First-principles data

Q: What does PBEsol+D3(BJ) give for CBrN (#129) (P = 1.5 GPa)?
A: The cell volume per atom is 18.6 Å^3/atom.

Q: What does DFT (r2SCAN) give for V₂Se₅ (vanadium selenide) (#59)?
A: The hole effective mass (harmonic mean over directions) is 0.744 mₑ and the median of the energy distribution of optical transitions is 2.035 eV.

Q: What does rSCAN give for Pd3Al (Fm-3m) (remark: doubtful: it includes the strain energy of another functional's geometry)?
A: The ΔE (vs. Pm-3m phase) is 20.88 meV per atom.

Q: What does HLE17 give for Li₂PbPH (#63)?
A: The DOS near EF (about ±0.2 eV) is 0.050 states/eV per atom.

Q: What does PET-OMat-S (machine-learned potential) give for Pt₄PdFe₇ intermetallic (#2)?
A: The Hill-averaged shear modulus GH is 57.87 GPa, the Young's modulus (Voigt–Reuss–Hill average) is 154.6 GPa, the νH is 0.336, the longitudinal sound velocity vl (polycrystalline) is 4.251 km s⁻¹, the polycrystalline shear wave velocity is 2.114 km s⁻¹ and the Debye temperature from elastic wave velocities is 295.5 K.

Q: What does DFT-PBEsol give for Ba₂InSbP (#11) (P = 0.5 GPa)?
A: The DOS near EF (about ±0.2 eV) is 0.472 states/eV per atom.

Task: estimate the GFN1-xTB (tight binding) result for 3R-MoS₂ (+6.75% shear deformation between [11-20] and [0001]) (remark: doubtful: it relaxed to a cell whose proportions differ from the given one's by over 8%).
Answer: hole effective mass (harmonic mean over directions) 0.984 mₑ, E_strained − E_unstrained 2.348 meV per atom and shear stress component 0.640 GPa
In the lab, unstrained MoS2 (2H, P63/mmc) shows a hole mass of 0.8 m_e (in the basal plane, 20 K, ARPES).

Q: What does DFT-PBEsol give for WPdSi (tungsten palladium silicide) (#62)?
A: The cell volume per atom is 14.1 Å^3/atom.